GaTlSe₂ [I4/mcm] by GW (G0W0@PBE) -> calculated lowest direct band-gap energy E_dir 0.806 eV
Zr₂TiHfO₈ [I4̄2m], +2.25% isotropic strain within the (001) plane by B3LYP -> calculated lowest direct band-gap energy E_dir 5.335 eV
SnPbPAs [R3m] by rev-vdW-DF2 (remark: doubtful: the gap is so narrow that the bands may be crossed or inverted) -> calculated lowest direct band-gap energy E_dir 0.163 eV
ScInN2 [P4/mmm] by GW (G0W0@PBE) -> calculated lowest direct band-gap energy E_dir 1.166 eV
Pb₄SSeTe₂ [Pmm2] by DFT (r2SCAN) -> calculated lowest direct band-gap energy E_dir 0.703 eV
SrGeTi2O6 [P4mm] by GW (G0W0@PBE) -> calculated lowest direct band-gap energy E_dir 4.094 eV
rocksalt KCl [Fm3̄m] by WC -> calculated lowest direct band-gap energy E_dir 5.125 eV [lab value: band gap = 8.5 eV (rock-salt, approximate)]
Sn₃Ge₃N₈ [C2], ε_[100] = -0.5%, uniaxial by GLLB-SC -> calculated lowest direct band-gap energy E_dir 1.755 eV
LuAlO₃ [P3m1] by PBE0@PBE -> calculated lowest direct band-gap energy E_dir 5.810 eV
SnZn₄SiO₈ [P2/m] by DFT-PBE -> calculated lowest direct band-gap energy E_dir 1.551 eV
AlTaO4 [Cmc21], on the lattice of ScTaO4 by r2SCANh -> calculated lowest direct band-gap energy E_dir 4.855 eV
ZnSiN₂ [P3m1] by GW (G0W0@PBE) -> calculated lowest direct band-gap energy E_dir 1.785 eV
TiZrPb₂O₆ [P4/mmm], under 3 GPa by DFT (LDA) -> calculated lowest direct band-gap energy E_dir 1.545 eV
NbBiSr₂O₆ [I4/m] by DFT (r2SCAN) -> calculated lowest direct band-gap energy E_dir 2.463 eV
GeS [R3m], +2% uniaxial strain along [0001] by RPBE -> calculated lowest direct band-gap energy E_dir 0.383 eV [lab value: unstrained GeS (Pnma): smallest direct gap = 1.7 eV (single crystal, 20 K, photoreflectance)]
MoO₃, 2D slab, biaxially strained in plane by -1% by WC -> calculated lowest direct band-gap energy E_dir 2.143 eV